Computed values

PBE+SOC predicts that a two-dimensional crystal of MoReS$_{2}$Se$_{2}$ (+0.5% biaxial strain in its plane) has a near-Fermi-level density of states (DOS, window half-width ≈ 0.2 eV) of 0.536 states/eV per atom. MACE-MPA-0 (machine-learned potential) gives VSi (Cmmm, no. 65) a lowest zone-center optical phonon frequency (negative if imaginary) of 20.06 1/cm. PBE gives Sc$_{2}$MnS$_{4}$ (Fd$\bar{3}$m, no. 227) (-1.6% uniaxial strain along [001]) a highest spin magnetic moment among all atomic sites of 4.057 μ_B, an elastic strain energy of 0.908 meV atom⁻¹ and a uniaxial stress (tension positive) of -0.876 GPa. Measurements on unstrained Sc2MnS4 (cubic spinel, Fd-3m) find an ordered moment of 5.27 μB (single crystal, for Mn, 1.38 K, single-crystal neutron diffraction refinement). PBE+U predicts that PbV$_{3}$O$_{7}$ (P2$_{1}$/m, no. 11) has a highest spin magnetic moment among all atomic sites of 1.080 μ_B. PBE predicts that WMoAl10 (P312) (-1% biaxial strain in the (0001) plane) has a near-Fermi-level density of states (DOS, window half-width ≈ 0.4 eV) of 0.188 states/eV per atom. LDA predicts that ordered GeS$_{0.25}$Se$_{0.75}$ (Cc, no. 9) has an electron effective mass of 0.25 m0. PBE gives CoNi3Ge2Si2 (P4mm) a near-Fermi-level density of states (DOS, window half-width ≈ 0.2 eV) of 0.223 states/eV per atom. PET-OMat-S (machine-learned potential) predicts that Li$_{2}$CdPb (Fm$\bar{3}$m, no. 225) has an average volume per atom of 20 A^3/atom. In the lab, it shows a volume of 18.71 Å³/atom (diffraction). PBEsol predicts that rock-salt HfN (Fm-3m) has an average volume per atom of 11 A^3/atom. As measured, HfN (Fm-3m) has a volume of 11.53 Å³/atom (diffraction). r2SCAN+D3(BJ) predicts that YSc$_{2}$InN$_{4}$ (I$\bar{4}$m2, no. 119) (+1.5% biaxial strain in the (001) plane, other dimensions held) has a calculated energy band gap of 1.2 eV. PBE0 predicts that KYHf2O6 (P4/mmm) (on the lattice of KLaHf2O6) has a calculated energy band gap of 5.4 eV. SevenNet-l3i5 (machine-learned potential) predicts that Nb$_{5}$Al$_{2}$C$_{3}$ (R$\bar{3}$m, no. 166) has a lowest zone-center optical phonon frequency (negative if imaginary) of 52.53 1/cm. PBEsol predicts that TiO$_{2}$ (P6$_{2}$22, no. 180) (remark: doubtful) has a directionally averaged hole effective mass (harmonic mean) of 1.691 m0. Experimentally, TiO2 (anatase, I41/amd) has a hole mass of 0.8 m_e (298 K). WC gives LaPt3Ga2 (P6/mmm) (+1% biaxial strain in the (0001) plane) a calculated energy band gap of 0.0 eV. PET-OMAD-S (machine-learned potential) gives Cu$_{3}$In (P$\bar{3}$m1, no. 164) (at 6 GPa) an average volume per atom of 14 A^3/atom. PBEsol predicts that Cr$_{3}$NiBi$_{4}$ (P$\bar{3}$m1, no. 164) has a near-Fermi-level density of states (DOS, window half-width ≈ 0.2 eV) of 0.543 states/eV per atom, a spin polarization near the Fermi level of 38.43 % and a highest spin magnetic moment among all atomic sites of 3.201 μ_B. PBE predicts that alpha-quartz SiO$_{2}$ (P3$_{1}$21, no. 152) (remark: doubtful) has a directionally averaged hole effective mass (harmonic mean) of 3.463 m0. PBEsol gives fluorite-type LaH2 (Fm-3m) (+1.5% uniaxial strain along [001], other dimensions held) a lowest zone-center optical phonon frequency (negative if imaginary) of 821.5 1/cm. MACE-MPA-0 (machine-learned potential) gives Ag2H6SeSO10 (P1, No. 1) (remark: without LO-TO splitting) a highest-frequency Γ mode without LO–TO splitting of 3176 1/cm. PBE predicts that hR3-CaSi$_{2}$ (+1.2% biaxial strain in the (0001) plane) has a lowest zone-center optical phonon frequency (negative if imaginary) of 164.4 1/cm. LDA predicts that a sheet of InS has a lowest zone-center optical phonon frequency (negative if imaginary) of 40.85 1/cm. LDA predicts that TiHf$_{2}$NbO$_{8}$ (Cmm2, no. 35) has an average volume per atom of 11 A^3/atom. PBEsol gives a two-dimensional crystal of TiSSe (+2.4% uniaxial strain in its plane, at right angles to a shortest lattice vector) a near-Fermi-level density of states (DOS, window half-width ≈ 0.2 eV) of 0.258 states/eV per atom, an elastic strain energy of 3.905 meV atom⁻¹ and a 2D uniaxial stress σ (positive in tension) of 1.632 N/m. r2SCAN predicts that Ti$_{2}$ZrMoC$_{4}$ (C2/m, no. 12) (+2.25% biaxial strain in the (001) plane) has a lattice parameter a of 10.61 Å, a lattice parameter b of 3.206 Å, a lattice parameter c of 5.375 Å, a density ρ of 6.112 g cm⁻³, a mean nearest-neighbour distance of 2.181 Å and a minimum distance from C to its nearest neighbors of 2.146 Å. rev-vdW-DF2 predicts that hexagonal FeTe (P63/mmc) has a lattice parameter a of 4.069 Å, a lattice parameter c of 5.032 Å, a density ρ of 8.442 g cm⁻³, a mean nearest-neighbour distance of 2.591 Å and a shortest Fe nearest-neighbor distance of 2.516 Å. In experiments on FeTe (P63/mmc), a = 3.8, c = 5.651 Å (NiAs type, 298 K). In experiments on FeTe (P4/nmm), the density is 6.8 g/cm³. HSE06@PBE predicts that ordered CsPbCl$_{1.5}$I$_{1.5}$ (Pmm2, no. 25) (at 1.5 GPa) has a calculated smallest direct gap of 2.254 eV. PBE gives ilmenite-type ZnSiO$_{3}$ (-0.75% uniaxial strain along [1-100]) a lattice parameter c of 14.02 Å, a density ρ of 5.054 g cm⁻³, a mean nearest-neighbour distance of 1.828 Å, a minimum distance from Zn to its nearest neighbors of 1.984 Å, a maximum first-shell bond length around zinc of 1.997 Å and a ⟨ε$_{⊥}$⟩ of 0.232 %. Experiment gives unstrained ZnSiO3 (ilmenite, R-3) a = 4.746, c = 13.757 Å and a density of 5.253 g/cm³ (X-ray density, powder X-ray diffraction). RPBE gives SrAlGeH (P3m1, no. 156) an enthalpy of formation of -0.4 eV per atom. PBE predicts that ordered Sc$_{0.25}$Al$_{0.75}$N (Pm, no. 6) has an average volume per atom of 12 A^3/atom. LDA gives ordered CuS$_{0.5}$Se$_{0.5}$ (P3m1, no. 156) an enthalpy of formation of -0.2 eV per atom. LDA (VWN) predicts that PtFeNi$_{6}$ (Fm$\bar{3}$m, no. 225) has a calculated energy band gap of 0.0 eV. revPBE gives YCo$_{3}$B$_{2}$ (P6/mmm, no. 191) (+1% biaxial strain in the (0001) plane) a near-Fermi-level density of states (DOS, window half-width ≈ 0.2 eV) of 0.555 states/eV per atom.